DFT results

Compound; Symmetry; Theory; Formation energy [eV/atom]; observed
EuCuZnP2 (europium copper zinc phosphide); P3m1; DFT-r2SCAN; -0.77; -
LiTiFeH6 (lithium titanium iron hydride); F-43m; DFT-r2SCAN; -0.27; -
AgPb2(PO4)2; P-1; DFT-r2SCAN; -1.84; -
Cs2RuBr6; Fm-3m; r²SCAN+rVV10; -1.22; -
Cs5SeI3; P4/mmm; r²SCAN+rVV10; -1.57; -
Tl4Cr8O25 (thallium chromium oxide); P1; r²SCAN+U; -1.58; -
CsBiMo2O8; P-3; r²SCAN+rVV10; -2.04; -
intermetallic ZrAu2Zn; Fm-3m; DFT-PBE; -0.49; -
Cs3Cr2Cl9 (cesium chromium chloride); R3m; DFT-r2SCAN; -1.93; -
intermetallic ScPt4Al; P4/mmm; DFT-r2SCAN; -1.14; -
KCoN (potassium cobalt nitride); P4_2/mmc; DFT-r2SCAN; 0.07; -
BeThO3 (beryllium thorium oxide); Pm-3m; DFT-r2SCAN; -3.31; -
SrSnN2; R-3m; PBE0; -0.23; -
Ba12Cr10O25(BO3)2; P-6; r²SCAN+U; -2.73; -
IrGe; C2/m; DFT-r2SCAN; -0.21; IrGe (Pnma): formation enthalpy = -66.21 kJ/mol (direct synthesis calorimetry)
MnF2; I41/amd; r²SCAN+U+rVV10; -2.89; MnF2 (P42/mnm): formation enthalpy = -795.5 kJ/mol (298 K)